DFT results

* calcium manganese arsenide CaMn₂As₂ in P-3m1, -2% biaxial strain in the (0001) plane: rSCAN magnetic moment per atom 0.0 Bohr magnetons per atom
* Sb4Se3Te3 in Pm, -2% uniaxial strain along [100]: GLLB-SC (remark: doubtful) harmonic average of the effective mass of holes over crystal directions 0.285 m₀
* Pb₃S₂Te in P-3m1: r2SCAN calculated lowest direct bandgap 0.847 eV
* YHg in Pm-3m: PBEsol calculated density 9.761 g/cm³, mean NN distance 3.174 angstrom, lattice parameter a 3.666 angstrom, average Hg-site bond length (8 nearest neighbors) 3.174 angstrom [lab value: a = 3.677 Å (CsCl type)]
* Sb2STe2, sheet: PBE lattice parameter a 4.185 angstrom, mean NN distance 2.922 angstrom, vertical height h between the lowest and highest atoms 7.154 angstrom
* rutile chromium dioxide in P4₂/mnm: PBE (remark: not the ground state) magnetic moment per atom 0.0 Bohr magnetons per atom [lab value: saturation moment per atom = 0.677 μB (0 K)]
* scandium indium nitride Sc₄In₃N₇ in C2/m: r2SCAN average electron effective mass 0.85 m₀
* ordered Mg₀.₅Zn₀.₅O in R-3m, -2% biaxial strain in the (0001) plane: rigid-ion Morse (force field) strain energy per atom 9.063 meV per atom, average of the two in-plane principal stresses (tension taken as positive) -8.078 GPa
* indium gallium aluminum nitride InGa₃Al₂N₆ in Cm: MACE-MPA-0 (machine-learned potential) lowest zone-center optical phonon frequency (negative if imaginary) 106.0 cm^-1
* Cd3ZnS3Se in P3m1: Stillinger-Weber (force field) stiffness matrix element C44 36.54 GPa, Poisson's ratio (Voigt–Reuss–Hill average) 0.244, polycrystalline longitudinal sound velocity 4.888 km/s, polycrystalline shear wave velocity 2.844 km/s, elastic-constant Debye temperature T_D 324.3 K
* niobium titanium vanadium silicide NbTi₂VSi₄ in Pmmm: PBE enthalpy of formation -0.4 eV atom⁻¹
* Hf₂Zr₄CB₅ in P3m1, -3% uniaxial strain along [0001]: PBE electronic density of states near the Fermi level (within about 0.4 eV) 0.503 states/eV per atom
* copper(II) bromide (CuBr₂) in C2/m: r²SCAN+D3(BJ) lattice parameter a 7.177 angstrom, unit cell dimension b 3.459 angstrom, c-axis length 6.813 angstrom, calculated density 5.027 g/cm³, mean NN distance 2.408 angstrom, interaxial angle β in the conventional cell 119.3 degrees [lab value: a = 7.21, b = 3.47, c = 7.05 Å (on the paper's own axes), density = 4.77 g/cm³ (monoclinic)]
* NaAlAsI in Fmmm: PBE lattice parameter a 6.912 angstrom, unit cell dimension b 11.09 angstrom, c-axis length 11.72 angstrom, calculated density 3.725 g/cm³, mean NN distance 2.771 angstrom, shortest Na–X distance (X in the first shell) 3.388 angstrom
* Li₃LaBi₂ intermetallic in P-3m1, +2% biaxial strain in the (0001) plane, other dimensions held: PBEsol (remark: doubtful: the gap is so narrow that the bands may be crossed or inverted) calculated VBM–CBM gap 0.1 eV
* lead zirconium titanium oxide Pb₃ZrTi₂O₉ in Pm: r2SCAN (remark: doubtful) harmonic average of the effective mass of holes over crystal directions 0.541 m₀